DFT results

Within PBEsol+U, tetragonal Sr$_{2}$Mn$_{3}$As$_{2}$O$_{2}$ [I$\bar{4}$m2] (at the lattice parameters of Ba$_{2}$Mn$_{3}$As$_{2}$O$_{2}$) is found to have a magnetic moment per atom of 0.6 μ_B/atom.
AgBiOTe [P4/nmm] was studied in MS-B86bl (remark: doubtful: the gap is so narrow that the bands may be crossed or inverted), where its computed band-gap energy equals 0.1 eV.
Within rVV10, monoclinic GaAlS$_{2}$Se [Cm] (under biaxial strain of +1% in the (100) plane) is found to have a V/N of 24 Å³ per atom.
In the lab, unstrained GaN (P63mc) shows a highest zone-centre phonon of 692 cm⁻¹ (300 K, inelastic x-ray scattering). Within GFN1-xTB (tight binding), GaN (under biaxial strain of +3% in the (10$\bar{1}$0) plane, other dimensions fixed) (remark: without LO-TO splitting) is found to have a maximum zone-center phonon frequency (no LO-TO splitting) of 417 cm⁻¹.